NbMoCo6 [P-6m2] / LDA / electronic DOS in a window of about ±0.2 eV centered on the Fermi energy 1.042 states/eV per atom / largest on-site spin moment 0.001 μB
Ti2AgAl5 [P2] / MS2 / electronic DOS in a window of about ±0.2 eV centered on the Fermi energy 0.595 states/eV per atom
In2ScAlO6 [Cm], -3% uniaxial strain along [100] / PBE / directionally averaged hole effective mass (harmonic mean) 2.507 m0 / total energy per atom referenced to zero strain 2.964 meV per atom / uniaxial stress (tension positive) -2.590 GPa
scandium vanadium carbide ScVC2 [R-3m, #166], under biaxial strain of +2.4% in the (10-10) plane / PBEsol / electronic DOS in a window of about ±0.2 eV centered on the Fermi energy 0.233 states/eV per atom / average v_F 4.059 10⁵ m/s
K2HF [P4/mmm, #123] / HSE06 / computed band-gap energy 5.2 eV
CdZnSSe [Pmm2, #25], +1.6% axial strain in the [001] direction / Stillinger-Weber (force field) / total energy per atom referenced to zero strain 1.405 meV per atom / uniaxial stress (tension positive) 1.196 GPa
Co2Cu2InGa intermetallic [P-6m2, #187] / PBE / formation energy per atom 0.1 eV atom⁻¹
B2NP [P3m1, #156], (11-20) in-plane biaxial strain of +2%, no out-of-plane cell relaxation / LDA / computed band-gap energy 0.4 eV
barium hafnium titanium oxide Ba3HfTi2O9 [Cm, #8] / PBE / electron effective mass m* 0.67 m0
tin platinum sulfide SnPtS4 [P-3m1, #164] / r2SCAN+rVV10 / volume 21 A^3/atom
Ge7Se6Te [C2/m, #12], pressurized to 1.5 GPa / PBE0 / computed band-gap energy 0.7 eV
Ru2Co3Cu5 [P-6m2] / PBE / volume 12 A^3/atom
ZrO2 [P42/nmc], +3% uniaxial strain along [001] / PBEsol / volume 11 A^3/atom [experiment: unstrained ZrO2 (P42/nmc): volume = 11.13 Å³/atom (diffraction)]
Ir3Pt [Pm-3m], on the lattice of Ni3Pt / PBEsol / electronic DOS in a window of about ±0.2 eV centered on the Fermi energy 0.812 states/eV per atom / average v_F 6.431 10⁵ m/s / polycrystalline shear modulus in the Voigt-Reuss-Hill approximation 390.5 GPa / E_Hill 1023 GPa / elastic constant C11 1260 GPa / elastic constant C12 713.5 GPa
TaCd3 intermetallic [Pm-3m, #221], under biaxial strain of -1% in the (001) plane / PBEsol / volume 19 A^3/atom
InP2N3 [Cm] / PBE / volume 15 A^3/atom
RbAu3PI [P3m1, #156], [11-20], [0001] shear strain component = +4.5% / PBEsol / ⟨d_NN⟩ 2.574 angstrom
lead(II) zirconate [Pnma, #62] / HSE06 / computed band-gap energy 3.7 eV
Mg5S4Se [Imm2, #44] / SevenNet-0+D3(BJ) (machine-learned potential) / frequency of the lowest Γ-point optical mode (negative values denote imaginary frequencies) 68.06 cm⁻¹
cobalt iridium nickel silicide CoIrNi2Si4 [Pm, #6] / MACE-MPA-0 (machine-learned potential) (remark: without LO-TO splitting) / maximum zone-center phonon frequency (no LO-TO splitting) 395 cm⁻¹
Si5C [I-4m2, #119], +1% axial strain in the [001] direction / Tersoff (force field) (remark: doubtful: it relaxed to a cell whose proportions differ from the given one's by over 8%) / volume 16 A^3/atom
SnSSe [P2/m, #10] / PBE+D3(BJ) / polycrystalline shear modulus in the Voigt-Reuss-Hill approximation 21.19 GPa / E_Hill 52.75 GPa
sodium indium double tungstate [P2/c, #13], P2/c-ordered, unlike-pair fraction 100% / MACE-MPA-0 (machine-learned potential) / volume 13 A^3/atom [experiment: NaInW2O8 (P2/c): volume = 12.27 Å³/atom (diffraction)]
PbZnSnSe4 [I-4] / rev-vdW-DF2 / directionally averaged hole effective mass (harmonic mean) 1.153 m0